1. ordered Mg0.75Hg0.25Te [P-43m], Cd interstitial: the study of a defect (r2SCAN+rVV10, against HSE06's band edges) ΔEf of the defect at midgap under optimal growth conditions for its formation 1.12 eV, interstitial E_f at EF = Eg/2 (elemental chemical potential) 0.41 eV
2. (001) melilite-type Ca2Ge2O7Zn surface: G₀W₀@r2SCAN, with the vacuum from r2SCAN (remark: about 3.4 eV more on a face of like energy; a learned potential puts a cut that couldn't be used 0.15 J/m² lower; the crystal distorts in a learned potential) EA (G0W0, most stable surface) -0.26 eV, ionisation potential of the most stable crystal face from one-shot GW 5.71 eV
3. (0001) GeO6Rb2Te surface [R3]: band alignment in G0W0 (on r2SCAN's bands) G0W0 ionization potential 4.87 eV, EA (G0W0, most stable surface) -0.76 eV
4. AgGaMgSe3 [C2221]: r2SCAN+rVV10 average volume per atom 24.9 Å³/atom
5. (111) ζ-Nb2O5 surface: r2SCAN meta-GGA E_vac − E_VBM 7.66 eV; vs observed: Nb2O5 (phase not stated): ionisation energy 7.79 eV
6. BaSnAs2 [I4/mcm]: r2SCAN+rVV10 incompressibility 45 GPa
7. ZnSiAsP [I212121]: r2SCAN meta-GGA E_form -0.34 eV per atom
8. FeRhSb6 [C2/m]: r2SCAN+rVV10 total magnetic moment per atom 0.00 μ_B/atom
9. Al2CaZn2 [I4/mmm]: r2SCAN meta-GGA incompressibility 69 GPa
10. (001) Hf3N4Na surface [C2/m]: r2SCAN meta-GGA E_surf 1.59 J/m²
11. Bi3ScO6 [Ia-3]: HSE06 hybrid DFT computed smallest direct gap 3.29 eV, computed E_gap with SO coupling 2.96 eV
12. TaW5 [Cmmm]: r2SCAN meta-GGA D_calc 18.75 g/cm³, decomposition energy ΔEd (compound minus competing phases) -6 meV per atom, density of states at the Fermi energy 0.34 per eV per atom
13. (11-20) Bi2Sb2Se3Te3 surface [R3m]: r2SCAN+rVV10 E_surf 0.51 J/m²
14. (102) BaGe2Ni2 surface [I4/mmm], ISPIN = 1: r2SCAN meta-GGA work function φ 3.79 eV
15. O12Sc4Zr3 [R-3]: r2SCAN meta-GGA shear modulus G 96 GPa, modulus of elasticity in tension 248 GPa
16. Cu6NbS8Ta [P-4m2]: the study of doping limits (r2SCAN, against HSE06's band edges) n-type doping limit below the CBM 0.68 eV, p-type pinning level E_pin − E_VBM -0.19 eV, lower of the two doping limits, each measured into the gap from its band edge -0.19 eV
17. Ag2Pu [P6/mmm]: r2SCAN meta-GGA average vacancy-set energy 1.28 eV
18. HfZr2N2H [P-3m1]: r2SCAN+rVV10 (remark: the magnetic order is undecided) maximum on-site magnetic moment 0.04 Bohr magnetons, saturation magnetization 0.04 T, magnitude of the spin polarization at the Fermi level 16 %
19. Na2ZrTe3 [C2/m], (10-1) surface: HSE06, as a correction to r2SCAN+rVV10 ionization potential from the HSE06 hybrid functional 5.04 eV, electron affinity χ of the lowest-energy surface calculated with HSE06 3.76 eV
20. (221) AlPt2Zn surface [Fm-3m]: r2SCAN meta-GGA work function φ 4.75 eV
21. gamma-Ge3N4: the study of doping limits (r2SCAN, against HSE06's band edges) n-type doping limit below the CBM -0.28 eV, p-type pinning level E_pin − E_VBM 0.59 eV, larger of the n-type and p-type doping limits 0.59 eV
22. Bi3Sr5 [P63/mcm]: r2SCAN meta-GGA D_calc 5.72 g/cm³, decomposition energy ΔEd (compound minus competing phases) -35 meV per atom, cohesive energy of the solid 3.06 eV per atom, density of states at the Fermi energy 0.06 per eV per atom; vs observed: density 5.77 g/cm³ (Mn5Si3 type, X-ray diffraction)
23. Cu4GdSi4Zr [P4/mmm]: r2SCAN meta-GGA E_form -0.54 eV per atom
24. F48ReSb7Te16 [P1]: r2SCAN+rVV10 (remark: the magnetic order is undecided) maximum on-site magnetic moment 0.89 Bohr magnetons, saturation magnetization 0.02 T, energy gain of the FM state over the most stable alternative spin configuration 0.0 meV per magnetic atom
25. Ti6Al2C [Fm-3m], no spin: r2SCAN meta-GGA D_calc 4.21 g/cm³, cohesive energy of the solid 5.21 eV per atom, density of states at the Fermi energy 2.154 per eV per atom
26. NaGdS2 [R-3m]: r2SCAN+rVV10 average volume per atom 22.8 Å³/atom; vs observed: volume 23.16 Å³/atom (293 K, diffraction)
27. Mo4N3 [Imm2], dilute Zr solute: r2SCAN meta-GGA Zr solution enthalpy -1.72 eV, Zr solution enthalpy at saturation 1.23 eV, ΔV_rel(Zr) 4.7 Å3
28. PbBi2Po2S2 [R-3m]: r2SCAN+rVV10 D_calc 8.46 g/cm³, decomposition energy ΔEd (compound minus competing phases) 2 meV per atom, cohesive energy of the solid 3.11 eV per atom
29. ZnIn2SeS3 [P2/m]: HSE06 hybrid DFT computed smallest direct gap 2.17 eV, computed E_gap with SO coupling 2.10 eV
30. (001) orthorhombic PdTi martensite surface: r2SCAN meta-GGA E_surf 1.68 J/m²
31. Ir2Si2Zr [I4/mmm]: r2SCAN meta-GGA total magnetic moment per atom 0.00 μ_B/atom
32. Cu3VTe3Se [R3m]: r2SCAN+rVV10 D_calc 6.05 g/cm³, decomposition energy ΔEd (compound minus competing phases) 2 meV per atom, cohesive energy of the solid 3.77 eV per atom